compound & space group & system & theory & atomic volume [Å^3/atom] & experiment \\
\hline
As1 B2 In2 P3 & Pmm2 & - & PBEsol & 18.1 & - \\
Cd1 S1 Se1 Zn1 & Cm & (010) in-plane biaxial strain of -1.5% & PBE & 24.4 & - \\
Hf2 O10 Zr3 & C2/m & - & SevenNet-0 (machine-learned potential) & 11.2 & - \\
FeAsS (iron arsenic sulfide) & P2$_1$/c & (100) in-plane biaxial strain of -1% & PBEsol & 13.7 & unstrained FeAsS (P21/c): volume = 14.62 Å³/atom (diffraction) \\
SnC & P63mc & - & PET-OMat-S (machine-learned potential) & 16.4 & - \\
Hf3TiSe8 & C2/m & - & PET-MAD-S 1.6 (machine-learned potential) & 24.4 & - \\
C15 ZrCo$_2$ & Fd-3m & ISPIN = 1 & PBE & 13.6 & ZrCo2 (Fd-3m): volume = 13.89 Å³/atom (diffraction) \\
NbWMo & P3m1 & -3% biaxial strain in the (0001) plane & PET-OMat-S (machine-learned potential) & 16.3 & - \\
face-centered cubic silver & - & - & PBE & 17.9 & volume = 17.05 Å³/atom (293 K, diffraction) \\
Mo1 N3 Sc1 & P4mm & - & PBE & 13.5 & - \\
O6 Si1 Sn1 Zn2 & R3 & (0001) in-plane biaxial strain of -1.2% & PBEsol & 10.0 & - \\
Co1 Ru1 Ta1 Ti1 & P4mm & (110) in-plane biaxial strain of +1% & PBE & 14.8 & - \\
Mo1 S4 Ta1 & P-6m2 & (0001) in-plane biaxial strain of +1% & PBE+D3(BJ) & 18.4 & - \\
Ge1 Si2 & I-4m2 & uniaxial [001] strain of +2% & Tersoff (force field) & 21.0 & - \\
O6 Pb2 Sn1 Zr1 & P4mm & - & MACE-MPA-0 (machine-learned potential) & 14.7 & - \\
Hg1 Se2 Zn1 & P3m1 & uniaxial [0001] strain of -1% & PBE & 27.5 & - \\